Calculated properties

When In4Te2Se3 (space group P-3m1) is calculated with rev-vdW-DF2, the cell volume per atom is 27.7 A^3/atom.
We ran DFT (r2SCAN) on LiPd2H4 (space group Cmcm) and found that its cell volume per atom is 8.2 A^3/atom.
As measured, Sc2Si2O7 (C2/m) has a volume of 11.47 Å³/atom (diffraction). We ran r2SCAN+rVV10 on Sc2Si2O7 (space group P-1) and found that its cell volume per atom is 10.7 A^3/atom.
When MgBe2Se3 (space group Cc) is calculated with DFT (r2SCAN), the cell volume per atom is 19.9 A^3/atom.
We ran DFT (r2SCAN) on FeSn2GeS4 (space group P1) and found that its cell volume per atom is 20.7 A^3/atom.
We ran DFT (PBEsol) on TiTa3N4 (space group P-6m2) and found that its cell volume per atom is 10.4 A^3/atom.
When Be2Si5N8 (space group P21/m) is calculated with DFT (r2SCAN), the cell volume per atom is 9.2 A^3/atom.
When Ba4Zr3TeO12 (space group Im-3m) is calculated with DFT (r2SCAN), the cell volume per atom is 15.2 A^3/atom.
When BiSb (space group R3m) is calculated with optB86b-vdW, the cell volume per atom is 33.3 A^3/atom.
We ran DFT (r2SCAN) on Hf2Zr6C3 (space group R-3m) and found that its cell volume per atom is 17.9 A^3/atom.
We ran DFT (r2SCAN) on GaHf2TaO8 (space group I-42m) and found that its cell volume per atom is 10.6 A^3/atom.
We ran DFT (r2SCAN) on La2AlI3 (space group P4/nmm) and found that its cell volume per atom is 35.7 A^3/atom.